Calculated properties

Formula; Space group; Case; Theory; Result; measured
Sc4Rh7Si6; I4/mmm; -; r²SCAN; formation energy -1.05 eV/atom; -
LaFeNi2; C2/m; -; r²SCAN; volume 15.8 Å³/atom; -
Rb2CuCoCl6; I4/mmm; -; r2SCAN+rVV10; formation energy -1.51 eV/atom; -
Na3Zn2Bi3; Cmcm; -; LDA; "density 6.64 g/cm³; states at Fermi level 0.142 per eV per atom"; -
KFeF4; Cmcm; -; HSE06; formation energy -2.83 eV/atom; -
BiClF8; Cmcm; -; r²SCAN; "density 3.89 g/cm³; energy above competing phases 10 meV/atom; cohesive energy 2.51 eV/atom"; -
CdAu2O4; I4_1/a; -; r2SCAN+rVV10; calculated band gap 1.74 eV; -
CoHfTiO5; Cmc2_1; -; PBE; magnetic moment 0.00 μB/atom; -
AuCdGa; P-62m; -; r²SCAN; bulk modulus 81 GPa; -
CuBr2; P2_1/c; -; r2SCAN+rVV10; volume 24.1 Å³/atom; CuBr2 (C2/m): volume 25.58 Å³/atom (293 K, diffraction)
Pd4CuZn3; P4/mmm; no spin; r²SCAN; bulk modulus 164 GPa; -
chalcopyrite CuGaSe2; I-42d; -; r²SCAN; magnetic moment 0.00 μB/atom; -
ScGa3N4; Pm-3m; -; DD-r2SCANH with spin-orbit coupling; excess of the least direct gap over the band gap by DD-r2SCANH 0.00 eV; -
Li2CuN; Pna2_1; -; r²SCAN; magnetic moment 0.00 μB/atom; -
Li5Cr3O8; P1; -; r2SCAN+U; density 3.94 g/cm³; -
FeTe; I-4m2; -; r²SCAN; magnetic moment 0.00 μB/atom; -
Tl2Ba2CaCu2O8; I4/mmm; -; r²SCAN; magnetic moment 0.00 μB/atom; -
CsFeZnP2; P2_1/c; -; r2SCAN+rVV10; "density 4.61 g/cm³; energy above competing phases 28 meV/atom; cohesive energy 3.39 eV/atom"; -
Pd2NiSi; Pnma; -; r²SCAN; volume 13.3 Å³/atom; -
Hg9Te5; P3m1; -; r²SCAN; magnetic moment 0.00 μB/atom; -
Mn7Cl8; R3m; -; r2SCAN+rVV10; volume 22.5 Å³/atom; -
CoCr2Se4; Fd-3m; -; r²SCAN; "largest atomic moment 2.83 μB; magnetisation 0.25 T; lead of parallel spins over the best other order -38 meV per magnetic atom"; -
Cs2NaBiCl6; Fm-3m; -; r2SCAN+rVV10; "density 3.78 g/cm³; energy above competing phases -12 meV/atom; cohesive energy 3.25 eV/atom"; -
Pb2P2Se6; P21/c; -; DD-RSH-CAM with spin-orbit coupling; calculated excess of the least direct gap over the band gap by DD-RSH-CAM 0.12 eV; -
Na3As-type Na3P; -; -; r²SCAN; "density 1.80 g/cm³; energy above competing phases -174 meV/atom; cohesive energy 2.12 eV/atom"; density 1.74 g/cm³ (hexagonal, calculated density)
C15 ZrMo2; -; -; PBE; volume 18.4 Å³/atom; volume 18.20 Å³/atom (diffraction)
Rb2AgVSe4; Fddd; no spin; r2SCAN+rVV10; volume 30.1 Å³/atom; Rb2AgVSe4 (Fddd): volume 30.71 Å³/atom (diffraction)
Fe9Ge3O16; Pm; -; r2SCAN+U; magnetic moment 0.00 μB/atom; -
21R-SiC; -; -; PBE; calculated least direct gap 3.57 eV; SiC (cubic, F-43m): smallest direct gap 6.0 eV (300 K)
Ba2HgO2I2; C2/m; -; HSE06; calculated band gap 4.20 eV; -
K2PtP2; Cmcm; -; PBE; "density 3.98 g/cm³; energy above competing phases 208 meV/atom; cohesive energy 3.19 eV/atom; states at Fermi level 0.40 per eV per atom"; -
K2NbH6; P-62m; -; r²SCAN; "density 2.70 g/cm³; energy above competing phases 55 meV/atom; cohesive energy 2.69 eV/atom"; -